Simulation summary

| Compound | Space group | Case | measured | Theory | Remark | Result |
|---|---|---|---|---|---|---|
| AgAlIBr3 | P1 | - | - | r2SCAN | - | me* 0.37 m0 |
| CaAu3Ni2 | P6/mmm | on the lattice of BaAu3Ni2 | - | PBEsol | - | second-order elastic constant C13 73.60 GPa; second-order elastic constant C33 178.0 GPa; second-order elastic constant C44 50.17 GPa; maximum site-projected spin moment 0.173 μB; Poisson's ratio (Voigt–Reuss–Hill average) 0.313; polycrystalline longitudinal elastic wave velocity vl 3.641 km/s |
| LaY3Hf4O14 | R-3m | -1% biaxial strain in the (0001) plane | - | HSE06 | - | perpendicular strain ε⊥ along the (0001) normal 0.742 % |
| Ca2NiN2 | C2/m | +1% uniaxial strain along [010], other dimensions held | - | HISS | doubtful | computed smallest direct gap 0.899 eV |
| Nb2GaC | R3m | - | - | r2SCAN | - | Debye characteristic temperature from elastic data 526.1 K |
| Cd2In3MnS8 | R-3m | on the lattice of Mg2In3MnS8 | - | r2SCAN | - | computed E_gap 0.00 eV |
| Ni3Ti-type TiPt3 | - | +1.5% biaxial strain in the (10-10) plane | unstrained TiPt3 (P-3m1): volume 14.61 Å³/atom (diffraction) | PBEsol | - | atomic volume 15.1 A^3/atom |
| BiSbSe3 | - | sheet | - | PBEsol | - | hole effective mass mh* harmonically averaged over directions 0.637 m0 |
| C10H6Cl2AuI4N2 | P-1 | - | - | HSE06+D3(BJ) | doubtful: the cells may be in different spin or electronic states, so their differences needn't come from the stated change | computed E_gap 0.00 eV |
| CoMn7 | Fm-3m | - | - | TM | not the ground state; doubtful: it includes the strain energy of another functional's geometry | formation energy from the elements 0.09 eV atom⁻¹ |
| Nb2Sn3SSe9 | P3m1 | - | - | HSE06 | - | computed E_gap 0.00 eV |
| CrAlF6 | P4/mmm | P4/mmm order with 33% unlike pairs | - | r2SCAN | - | atomic volume 12.8 A^3/atom |
| TaFe2 | Fd-3m | - | TaFe2 (P63/mmc): Young's modulus 282 GPa (nanoindentation) | HSE06 | - | average DOS within approximately ±0.2 eV of the Fermi level 0.466 states/eV per atom; spin polarisation of the electronic states near the Fermi level 56.87 %; isotropic shear modulus μ (Hill approximation) 91.27 GPa; Young's modulus (Voigt–Reuss–Hill average) 231.8 GPa; second-order elastic constant C11 280.1 GPa; second-order elastic constant C12 111.7 GPa |
| VSnPtSe6 | Cm | spins ferromagnetic | - | HSE12 | - | maximum site-projected spin moment 1.894 μB |
| PbTaNbO6 | P1 | - | - | HSE06 | - | atomic volume 14.9 A^3/atom |
| Ba3FeNb2O9 | P-3m1 | - | - | PBEsol | - | lowest zone-center optical phonon frequency (negative if imaginary) 95.60 cm-1 |